Calculated properties

PET-OMat-S (machine-learned potential) predicts that cubic RbHgBr3 [No. 221] has a shear modulus (Hill average) of 7.66 GPa, a Young's modulus (Hill average) of 20.61 GPa, an elastic constant C11 of 36.47 GPa, an elastic constant C12 of 15.00 GPa, an elastic constant C44 of 6.10 GPa and a Poisson's ratio (Hill average) of 0.345.
MACE-MPA-0 (machine-learned potential) gives trigonal ZrNbWC3 [No. 156] a shear modulus (Hill average) of 164.3 GPa, a Young's modulus (Hill average) of 423.4 GPa, an elastic constant C11 of 525.2 GPa, an elastic constant C12 of 198.1 GPa, an elastic constant C13 of 258.1 GPa and an elastic constant C33 of 534.0 GPa.
MACE-MPA-0 (machine-learned potential) gives tetragonal Ba3HfPb2O9 [No. 123] a shear modulus (Hill average) of 65.31 GPa, a Young's modulus (Hill average) of 165.3 GPa, an elastic constant C11 of 221.2 GPa, an elastic constant C12 of 66.11 GPa, an elastic constant C13 of 65.63 GPa and an elastic constant C33 of 222.5 GPa.
MACE-MPA-0 (machine-learned potential) predicts that GaAlPSb [P3m1] has a shear modulus (Hill average) of 30.88 GPa, a Young's modulus (Hill average) of 80.61 GPa, an elastic constant C11 of 106.5 GPa, an elastic constant C12 of 47.79 GPa, an elastic constant C13 of 46.15 GPa and an elastic constant C33 of 128.9 GPa.
PET-OMAD-S (machine-learned potential) predicts that trigonal Mg3SeTe2 [No. 156] has a shear modulus (Hill average) of 11.11 GPa, a Young's modulus (Hill average) of 30.31 GPa, an elastic constant C11 of 55.69 GPa, an elastic constant C12 of 30.76 GPa, an elastic constant C13 of 25.50 GPa and an elastic constant C33 of 58.78 GPa.
PET-OMat-S (machine-learned potential) predicts that vacancy-ordered double perovskite Cs2TeCl6 has a shear modulus (Hill average) of 4.96 GPa, a Young's modulus (Hill average) of 11.61 GPa, an elastic constant C11 of 11.47 GPa, an elastic constant C12 of 3.08 GPa, an elastic constant C44 of 5.55 GPa and a Poisson's ratio (Hill average) of 0.171.
PBEsol gives cubic LiCdF3 [No. 221] a shear modulus (Hill average) of 16.58 GPa, a Young's modulus (Hill average) of 45.81 GPa, an elastic constant C11 of 129.0 GPa, an elastic constant C12 of 32.03 GPa and an elastic constant C44 of 6.46 GPa.
r2SCAN predicts that trigonal Hg2SSe [No. 156] has a shear modulus (Hill average) of 13.84 GPa, a Young's modulus (Hill average) of 38.21 GPa, an elastic constant C11 of 72.60 GPa, an elastic constant C12 of 46.63 GPa, an elastic constant C13 of 38.71 GPa and an elastic constant C33 of 86.04 GPa.
PET-OMat-S (machine-learned potential) predicts that tetragonal Sr2PbO4 [No. 139] (4 GPa) has a shear modulus (Hill average) of 55.75 GPa, a Young's modulus (Hill average) of 143.4 GPa, an elastic constant C11 of 197.7 GPa, an elastic constant C12 of 44.86 GPa, an elastic constant C13 of 75.72 GPa and an elastic constant C33 of 225.8 GPa.
SevenNet-l3i5 (machine-learned potential) predicts that cubic AuZnAl [No. 216] has a shear modulus (Hill average) of 8.40 GPa, a Young's modulus (Hill average) of 24.41 GPa, an elastic constant C11 of 94.45 GPa, an elastic constant C12 of 80.73 GPa, an elastic constant C44 of 9.63 GPa and a Poisson's ratio (Hill average) of 0.452.
PET-MAD-S 1.6 (machine-learned potential) predicts that tetragonal InScN2 [No. 122] has a shear modulus (Hill average) of 48.70 GPa, a Young's modulus (Hill average) of 130.4 GPa, an energy relative to the P3m1 structure of 39.85 meV/atom, a Poisson's ratio (Hill average) of 0.339, a longitudinal speed of sound in a polycrystal of 6.223 km/s and a transverse speed of sound in a polycrystal of 3.072 km/s.
SevenNet-0 (machine-learned potential) predicts that NbSi6C7 [R3m] has a shear modulus (Hill average) of 102.8 GPa, a Young's modulus (Hill average) of 264.1 GPa, an elastic constant C11 of 354.6 GPa, an elastic constant C12 of 137.2 GPa, an elastic constant C13 of 112.5 GPa and an elastic constant C33 of 409.4 GPa.
r2SCAN predicts that cubic ThFe2 [No. 227] (at the lattice parameters of ThOs2) (remark: doubtful) has a shear modulus (Hill average) of 41.33 GPa, a Young's modulus (Hill average) of 103.4 GPa, an elastic constant C11 of 117.9 GPa, an elastic constant C12 of 44.70 GPa, an elastic constant C44 of 44.82 GPa and a Poisson's ratio (Hill average) of 0.251.
PBE gives trigonal InGaSb2 [No. 156] (remark: doubtful) a shear modulus (Hill average) of 22.42 GPa, a Young's modulus (Hill average) of 56.56 GPa, an elastic constant C11 of 71.36 GPa, an elastic constant C12 of 26.09 GPa, an elastic constant C13 of 18.68 GPa and an elastic constant C33 of 86.43 GPa.
PBEsol predicts that Si6GeSn5 [P3m1] (remark: doubtful) has a shear modulus (Hill average) of 32.34 GPa, a Young's modulus (Hill average) of 81.96 GPa, an elastic constant C11 of 103.0 GPa, an elastic constant C12 of 47.39 GPa, an elastic constant C13 of 23.19 GPa and an elastic constant C33 of 134.8 GPa.
SevenNet-l3i5 (machine-learned potential) gives tetragonal Pb2ZrHfO6 [No. 123] a shear modulus (Hill average) of 77.57 GPa, a Young's modulus (Hill average) of 200.2 GPa, an elastic constant C11 of 257.3 GPa, an elastic constant C12 of 133.0 GPa, an elastic constant C13 of 87.40 GPa and an elastic constant C33 of 302.6 GPa.
PBE+D3(BJ) gives monoclinic BiSbSeTe2 [No. 11] a shear modulus (Hill average) of 22.37 GPa and a Young's modulus (Hill average) of 55.52 GPa.
r2SCAN+D4 predicts that zinc-blende CdSe has a shear modulus (Hill average) of 14.94 GPa, a Young's modulus (Hill average) of 40.98 GPa, an elastic constant C11 of 64.23 GPa, an elastic constant C12 of 47.76 GPa and an elastic constant C44 of 22.24 GPa. In experiments on CdSe (F-43m), the Young's modulus is 53 GPa (film, on GaSb (211)B substrate, nanoindentation). In experiments on CdSe (P63mc), the shear modulus is 15.3 GPa.
LDA gives Fe4C [Pm-3m] (on the lattice of Fe4N) a shear modulus (Hill average) of 149.7 GPa, a Young's modulus (Hill average) of 382.1 GPa, an elastic constant C11 of 590.4 GPa, an elastic constant C12 of 132.2 GPa, an elastic constant C44 of 111.8 GPa and a largest spin moment on one atom of 2.686 μB.
GFN1-xTB (tight binding) gives Ti2VCN2 [C2/m] (C2/m order) a shear modulus (Hill average) of 113.2 GPa, a Young's modulus (Hill average) of 292.7 GPa, a highest zone-centre vibration of the computed cell of 587.2 cm⁻¹, an energy relative to the Immm order of 36.64 meV/atom, a Poisson's ratio (Hill average) of 0.293 and a longitudinal speed of sound in a polycrystal of 8.073 km/s.
PBE predicts that Mg2SSe [P-4m2] has a shear modulus (Hill average) of 17.97 GPa, a Young's modulus (Hill average) of 48.17 GPa, an elastic constant C11 of 80.49 GPa, an elastic constant C12 of 27.18 GPa and an elastic constant C13 of 43.62 GPa.
rigid-ion Morse (force field) gives rhombohedral MgSnO3 [No. 160] (remark: doubtful: the cell is unstable against strain in DFT) a shear modulus (Hill average) of 64.46 GPa, a Young's modulus (Hill average) of 165.7 GPa, an elastic constant C11 of 236.5 GPa, an elastic constant C12 of 88.67 GPa, an elastic constant C13 of 72.64 GPa and an elastic constant C33 of 220.7 GPa.
SevenNet-0 (machine-learned potential) predicts that CoNi7Ge4Si4 [Pm] has a shear modulus (Hill average) of 35.78 GPa, a Young's modulus (Hill average) of 99.55 GPa, a Poisson's ratio (Hill average) of 0.391, a longitudinal speed of sound in a polycrystal of 5.322 km/s, a transverse speed of sound in a polycrystal of 2.252 km/s and an elastic Debye temperature of 323.7 K.
PBEsol gives wurtzite InN [P63mc] (remark: doubtful) a shear modulus (Hill average) of 53.30 GPa, a Young's modulus (Hill average) of 141.3 GPa, an elastic constant C11 of 213.4 GPa, an elastic constant C12 of 106.9 GPa, an elastic constant C13 of 88.41 GPa and an elastic constant C33 of 221.5 GPa. In the lab, InN (P63mc) shows a C12 of 104 GPa (298 K). In the lab, InN (P63mc) shows a C11 of 225 GPa (film, grazing-incidence inelastic x-ray scattering), a C13 of 108 GPa (film, grazing-incidence inelastic x-ray scattering) and a C33 of 265 GPa (film, grazing-incidence inelastic x-ray scattering).